Simulation summary

We ran DFT-LDA on CeFeGe3 in I4mm, No. 107 (5 GPa) and found that its volume is 16.5 Å³/atom.

We ran BEEF-vdW on PbSn4S5 in R-3m, No. 166 (remark: without LO-TO splitting) and found that its highest zone-center phonon is 223 cm-1.

We ran r2SCAN meta-GGA on Ti3AuN2 in P63/mmc, No. 194 and found that its resistivity at 300 K is 42.5 μΩ cm.

When Ba2Nb2O7 in C2/m, No. 12 is calculated with DD-RSH-CAM, the calculated smallest direct gap is 7.718 eV.

When HfZrN2O in I4mm, No. 107 is calculated with DFT (PBEsol), the bulk modulus is 161 GPa.

We ran OFR2 on famatinite-type Cu3AsSe4 and found that its density of states within about 0.2 eV of the Fermi level is 0.327 states/eV per atom.

When CaZn2P2 in P-3m1, No. 164 (+1.5% isotropic strain within the (0001) plane) is calculated with DFT (PBEsol), the lowest optical phonon at the zone centre (negative if imaginary) is 87.81 cm⁻¹, the mean lattice thermal conductivity at 300 K is 5.991 W/(m K), the lattice thermal conductivity across the c axis at 300 K is 6.773 W/(m K) and the mean lattice thermal conductivity at 300 K with a single isotope of each element is 6.178 W/(m K). Experimentally, unstrained CaZn2P2 (P-3m1) has a thermal conductivity of 3.3 W/(m K) (295 K, experimental lattice thermal conductivity).

We ran r2SCAN meta-GGA on Ca2CdAsSb in Cmc21 (remark: doubtful) and found that its mean electronic relative permittivity is 9.948 and its long-wavelength refractive index (mean over directions) is 3.154.

We ran r2SCAN+rVV10 on Ca2LaTaO6 in R-3, No. 148 (-1.6% isotropic strain within the (0001) plane) and found that its energy relative to the unstrained cell is 7.488 meV/atom and its mean in-plane stress, positive in tension is -5.282 GPa.

When GaAl2As3 in Pmn21 is calculated with r2SCAN meta-GGA, the density is 4.222 g/cm³, the mean distance to the nearest neighbour is 2.455 Å, the lattice constant a is 4.015 Å, the lattice constant b is 12.04 Å, the lattice constant c is 5.668 Å and the mean distance from the As site to its 4 nearest neighbours is 2.457 Å.

We ran SOGGA on CaMgZn2Al in I-4m2 and found that its volume is 20.2 Å³/atom.

We ran HSE06 hybrid DFT on Al4S4TeSe in Imm2, No. 44 and found that its calculated smallest direct gap is 3.675 eV.

We ran r2SCAN+D3(BJ) on calcium trisulfide in P-421m, No. 113 and found that its mean electronic relative permittivity is 6.661 and its long-wavelength refractive index (mean over directions) is 2.581.

We ran HSE06 hybrid DFT on Zr2TaNbO8F2 in P2 and found that its lattice constant a is 6.199 Å, its lattice constant b is 4.122 Å, its lattice constant c is 7.247 Å, its density is 5.580 g/cm³, its mean distance to the nearest neighbour is 1.936 Å and its β of the conventional cell is 90.06 °.

We ran HSE06 hybrid DFT on Ga4AlAs3Sb2 in R3m and found that its calculated band gap is 0.34 eV.

When Co2HfSi2 in I4/mmm (-3% biaxial strain in the (100) plane) is calculated with BLYP, the density of states within about 0.2 eV of the Fermi level is 0.612 states/eV per atom, the energy relative to the unstrained cell is 25.63 meV/atom and the mean in-plane stress, positive in tension is -10.22 GPa.

When In2Ga5P7 in I-4m2, No. 119 is calculated with r2SCAN meta-GGA, the electron effective mass is 0.19 m_e.

We ran mBEEF on MgAg2SiS4 in P-42m and found that its formation energy is -0.74 eV/atom.

When CrB-type niobium monoboride is calculated with WC, the density of states within about 0.2 eV of the Fermi level is 0.245 states/eV per atom and the mean Fermi velocity is 5.846 10⁵ m/s.

When Hf2N2Se in Immm, No. 71 (keeping the Hf2N2S lattice) is calculated with HSE06 hybrid DFT, the calculated band gap is 2.94 eV.

When AcHgO6I in P312, No. 149 (+3% biaxial strain parallel to (0001), zero out-of-plane strain) is calculated with r2SCAN meta-GGA, the lowest optical phonon at the zone centre (negative if imaginary) is 40.86 cm⁻¹, the mean electronic relative permittivity is 3.902 and the long-wavelength refractive index (mean over directions) is 1.975.

When Zr3TiNb2N6 in C2/m is calculated with r2SCAN meta-GGA, the volume is 11.2 Å³/atom.

We ran r2SCAN meta-GGA on CdHg3Te4 in Amm2, No. 38 (sheared by +3.6% between the [001] and [100] axes) and found that its mean distance to the nearest neighbour is 2.838 Å, its shortest distance from Cd to its first shell of neighbours is 2.831 Å and its longest distance from Cd to its first shell of neighbours is 2.850 Å.

When Sr2SnS3Se in Ama2 is calculated with DFT (PBEsol), the calculated smallest direct gap is 2.247 eV.